DFT results

[HSE06] ordered WSe0.5Te1.5 (Cm), two-dimensional crystal, layer count 2: theoretical band gap = 1.31 eV
[HSE06] La3Bi2Se, film with its surfaces parallel to the (10-10) planes, ~12 Å thick, indexed on the ordered crystal's axes: theoretical band gap = 0.00 eV
[HSE06] Sc4Ir3Ag(11-20) surface (R-3m), 6.8 Å thick: theoretical band gap = 0.00 eV
[PBEsol] Cs3ReO4(100) surface (I-42m), 16.8 Å thick: theoretical band gap = 0.80 eV
[r2SCAN+D3(BJ)] TaW2Mo4(110) surface (I4mm), 11.1 Å thick: theoretical band gap = 0.00 eV
[HSE06] ordered AlP0.25As0.5Sb0.25 (I-42m): theoretical band gap = 1.82 eV
[rev-vdW-DF2] BaMg(101) surface (P4/mmm), 12.1 Å thick: theoretical band gap = 0.00 eV
[HSEsol] Hf2Sb (I4/mmm), (001) surface, 14.2 Å film: theoretical band gap = 0.00 eV
[HISS] FeCoNi5Pt (Immm) (remark: doubtful: the cell isn't fully relaxed): theoretical band gap = 0.00 eV
[r²SCAN] Cs2KI3, (11-20) film, about 10 Å thick ({110} on the underlying cubic axes), with Rb for the outermost Cs: theoretical band gap = 4.07 eV
[r²SCAN] FeNbGe2(100) surface (P4/nmm), 3.6 Å thick: theoretical band gap = 0.00 eV
[HSE06] BaSrSi (Pnma): theoretical band gap = 0.35 eV
[r2SCAN+SOC] Cs2TcBr4I2(100) surface (I4/mmm), 15.5 Å thick: theoretical band gap = 0.00 eV
[HSE06] TaRu2Ge(100) surface (I4/mmm), 6.2 Å thick: theoretical band gap = 0.00 eV
[HSE06] Rb2TiCl4Br2 (I4/mmm): theoretical band gap = 3.11 eV
[PBEsol] Y2ZrCo2 (Immm), (100) surface, 3.8 Å film: theoretical band gap = 0.00 eV
[HSE06] WTi3C4(100) surface (I4/mmm), 8.6 Å thick: theoretical band gap = 0.00 eV
[HISS] CoRhF6(11-20) surface (R-3), 9.9 Å thick: theoretical band gap = 2.48 eV
[r²SCAN] Sr2ZnGeN(010) surface (P21/m), 7.5 Å thick: theoretical band gap = 0.00 eV
[SCAN] ordered Hf0.5Zr0.5O (P321): theoretical band gap = 0.00 eV
[HLE16] SrPb2Te3(11-20) surface (P-3m1), 9.2 Å thick: theoretical band gap = 2.15 eV
[rVV10] PdSe6I2 (P-1), two-dimensional crystal, layer count 4: theoretical band gap = 0.53 eV
[HSE06] MgSn5 (P-62m), (10-10) surface, 19.7 Å film: theoretical band gap = 0.00 eV
[HSE06] Mg2Cd3Te5 (Imm2), (100) surface, 9.2 Å film: theoretical band gap = 2.66 eV [expt.: Cd0.6Mg0.4Te (alloy, F-43m): band gap = 2.35 eV (film, 5 K)]
[HISS+SOC] RbAg3Te2(110) surface (C2/m), 4.3 Å thick: theoretical band gap = 2.89 eV
[SOGGA] ordered Ba0.5Sr0.5La4Mg (I4/mmm): theoretical band gap = 0.00 eV
[rMS-RPBEl] ScCuSe2(11-20) surface (P3m1), 15.5 Å thick: theoretical band gap = 1.10 eV
[PBEsol] YInBi2(110) surface (P4/mmm), 11.8 Å thick: theoretical band gap = 0.00 eV
[HISS] MgFeRhPt(110) surface (F-43m), 4.3 Å thick: theoretical band gap = 0.00 eV
[HSE06] ZrSnS4, two-dimensional crystal: theoretical band gap = 1.19 eV
[HSE06] Sc2InN3 (P4/nmm), (100) surface, 4.8 Å film (remark: doubtful: the run may have ended in a false, metastable or unconverged electronic or spin state): theoretical band gap = 0.00 eV
[r2SCAN+D3(BJ)] NiTa2S6 (C2/m), two-dimensional crystal, thickness 1 layer: theoretical band gap = 0.00 eV